Simulation summary

Cr1 Ni6 Sb1 [P4/mmm], point defect Mn_Ni (next to 2 Cr, 8 Ni and 2 Sb), on 1 of 24 sublattice sites | r2SCAN | electronic density of states near the Fermi level (within about 0.4 eV) 0.869 states/eV per atom | spin polarisation near the Fermi level 17.15 % | total magnetic moment per cell 24.12 μ_B | largest on-site spin moment 3.646 μ_B
Cd1 Cu2 S2 Se2 Si1 [C2], point defect Sb_Cd, on 1 of 4 sublattice sites | r2SCAN | lattice parameter along the a axis 11.70 Å | lattice constant b 5.617 Å | c 5.710 Å | mean dopant–neighbour distance over the 4 closest atoms 2.774 Å | ΔV/V (per-atom volumes) 0.917 %
Nb14RuPt [Cmmm], neutral H interstitial, 32-atom cell, from the pure elements | r2SCAN | formation energy -0.4 eV
Ge1 Nb5 [Cmmm], point defect V_Nb× (site 2 of 3), 24-atom host supercell | r2SCAN+SOC | electronic density of states near the Fermi level (within about 0.4 eV) 0.876 states/eV per atom
La2PbI2 [R-3m] | r2SCAN+D3(BJ) | conduction-band effective mass 0.42 mₑ
B2 VRu [Pm-3m] | r2SCAN+rVV10 (remark: doubtful: a missing or small moment may come from starting with too little spin, or none) | average volume per atom 13 Å^3/atom [expt.: volume = 13.50 Å³/atom (diffraction)]
Al1 Mn1 Pt2(110) surface [P4/mmm], film thickness 8.0 Å | r2SCAN (remark: not the ground state) | work function φ 4.6 eV
Cd3 Mg2 Se2 Te3(100) surface [Imm2], film thickness 4.5 Å | HSE06 | calculated band-gap energy 2.7 eV
Ag2AlAsS4 [P1], P substituting for As, 1 in 4 | LDA (remark: doubtful: it includes the strain energy of another functional's geometry) | ΔE_sub 0.2 eV
V2Pt9Au [P4/mmm], Ni substituting for Pt (site 4 of 4), 1 in 18 | OFR2 (remark: doubtful) | total magnetic moment per cell 2.404 μ_B
lutetium(III) telluride [Fddd], point defect V_Lu× (site 2 of 2), 40-atom supercell, Te-rich conditions | PBEsol (remark: doubtful) | formation energy 1.8 eV
Br5 Cs2 Mo1 O1(100) surface [I4mm], film thickness 11.2 Å | HISS | net spin moment 0.1 μB per atom